How well do first-principles methods describe K2FeF5 (Pnma)?

Volume: calculated: r²SCAN+U 14.93 Å³/atom | experiment: 15.15 Å³/atom (296 K, diffraction)